Simulation summary

Q: What does HSE give for MnO in R3m?
A: The theoretical energy band gap is 1.41 eV.
Measurements on MnO (Fm-3m) find a band gap of 3.6 eV (298 K).

Q: What does SCAN0 give for RbLiMgSe<sub>2</sub> in I-4m2, No. 119?
A: The theoretical energy band gap is 4.61 eV.

Q: What does r²SCAN give for Cs<sub>2</sub>MgH<sub>4</sub> in I4/mmm, No. 139 (ε<sub>biax</sub> = -1.2% in the (100) plane)?
A: The theoretical energy band gap is 3.54 eV.

Task: estimate the DD-r2SCANH result for ordered In<sub>0.5</sub>Al<sub>0.25</sub>Ga<sub>0.25</sub>P<sub>0.75</sub>As<sub>0.25</sub> in Cm, No. 8 (ε<sub>biax</sub> = -0.5% in the (010) plane).
Answer: theoretical energy band gap 1.94 eV

Q: What does evGW@r2SCAN give for InB3N3P in R3m?
A: The theoretical energy band gap is 1.36 eV.

Task: estimate the SCAN result for 2H-niobium diselenide.
Answer: theoretical energy band gap 0.00 eV
In the lab, it shows a band gap of 0 eV (2H, a metal, no gap).

Task: estimate the r²SCAN result for half-Heusler ScRhTe (ε<sub>biax</sub> = +0.75% in the (001) plane).
Answer: theoretical energy band gap 0.75 eV

Task: estimate the HSE result for WPt<sub>5</sub> in P4/mmm, No. 123.
Answer: theoretical energy band gap 0.00 eV

Q: What does GGA-PBEsol give for Al<sub>2</sub>BP<sub>3</sub> in Imm2, No. 44 (ε<sub>biax</sub> = +2.25% in the (001) plane)?
A: The theoretical energy band gap is 0.68 eV.

Q: What does HISS give for Ba4Ag3AuAs2P2 in Imm2?
A: The theoretical energy band gap is 0.69 eV.

Task: estimate the r2SCAN+rVV10 result for W<sub>2</sub>RuCuAl<sub>8</sub> in P312, No. 149.
Answer: theoretical energy band gap 0.00 eV

Task: estimate the PBEsol+D3 result for Ca<sub>2</sub>Au<sub>2</sub>AsBi in P3m1, No. 156.
Answer: theoretical energy band gap 0.00 eV

Q: What does HSE give for Ru<sub>2</sub>PtNi in Cmmm, No. 65 (+2.4% biaxial (100) strain at constant perpendicular cell length)?
A: The theoretical energy band gap is 0.00 eV.

Task: estimate the N12 result for CuTaO3 in R-3c.
Answer: theoretical energy band gap 0.94 eV
In experiments on it, the band gap is 2.23 eV (powder, diffuse reflectance).

Q: What does r²SCAN give for BaSrCa<sub>2</sub>P<sub>2</sub>O in I4mm, No. 107 (ε_[001] = +0.5%, uniaxial)?
A: The theoretical energy band gap is 1.15 eV.

Q: What does GGA-PBEsol give for ordered GaP<sub>0.2</sub>Sb<sub>0.8</sub> in Imm2, No. 44?
A: The theoretical energy band gap is 0.00 eV.